Calculated properties

PBE predicts that cobalt palladium silicide (CoPd$_2$Si$_6$) (P$\bar{3}$m1, No. 164) has a density of states within about 0.2 eV of the Fermi level of 0.194 states/eV per atom.
r2SCAN gives N1 Nb2 Si1 (P4/mmm, No. 123) (sheared by +1.5% between the [110] and [001] axes) a density of states within about 0.2 eV of the Fermi level of 0.576 states/eV per atom, a mean Fermi velocity of 5.818 10⁵ m/s, an energy relative to the unstrained cell of 0.749 meV/atom and a shear stress of 1.149 GPa.
PBEsol predicts that Sb (Pm$\bar{3}$m, No. 221) (under an applied pressure of 1 GPa) has a density of states within about 0.2 eV of the Fermi level of 0.471 states/eV per atom and a mean Fermi velocity of 16.28 10⁵ m/s.
r2SCAN predicts that Sr2HfRuO6 (C2/m) has a density of states within about 0.2 eV of the Fermi level of 0.264 states/eV per atom, a spin polarisation near the Fermi level of -100 % and a largest spin moment on one atom of 1.477 μB.
RPBE predicts that copper gold germanide (CuAuGe$_2$) (Pmn2$_1$, No. 31) has a density of states within about 0.2 eV of the Fermi level of 0.318 states/eV per atom.
PBEsol gives intermetallic LuYAu$_2$Bi$_4$ (P4mm, No. 99) a density of states within about 0.2 eV of the Fermi level of 0.406 states/eV per atom.
PW91 predicts that a 2D sheet of C1 Nb2 O2 (biaxially strained in plane by -1%) has a density of states within about 0.2 eV of the Fermi level of 0.204 states/eV per atom.
PBEsol predicts that magnesium osmium oxide (MgOsO$_3$) (R$\bar{3}$, No. 148) has a density of states within about 0.2 eV of the Fermi level of 0.633 states/eV per atom.
PBE predicts that niobium carbide (Nb$_2$C) (P$\bar{3}$m1, No. 164) ((0001) biaxial strain, ε = +1%) has a density of states within about 0.2 eV of the Fermi level of 0.514 states/eV per atom, an energy relative to the unstrained cell of 4.158 meV/atom and a mean in-plane stress, positive in tension of 4.471 GPa.
When Pb (Fm-3m) is measured, the shear modulus is 5.5 GPa (typical value), the Young's modulus is 16 GPa (thin rod), the C11 is 49.66 GPa (fcc, single crystal, 296 K, adiabatic) and the C12 is 42.3 GPa (at room temperature, on a single crystal). PBEsol gives face-centered cubic Pb a density of states within about 0.2 eV of the Fermi level of 0.491 states/eV per atom, a mean Fermi velocity of 14.29 10⁵ m/s, a shear modulus (Hill average) of 13.13 GPa, a Young's modulus (Hill average) of 36.08 GPa, an elastic constant C11 of 56.76 GPa and an elastic constant C12 of 42.95 GPa.
revTPSS gives Mg1 N2 Si1 (P$\bar{6}$m2, No. 187) a density of states within about 0.2 eV of the Fermi level of 0.577 states/eV per atom and a mean Fermi velocity of 2.121 10⁵ m/s.
PBE+D3(BJ) gives bcc K (remark: doubtful: the k-mesh, or the interpolation on it, may be too coarse) a density of states within about 0.2 eV of the Fermi level of 0.734 states/eV per atom and a mean Fermi velocity of 8.372 10⁵ m/s.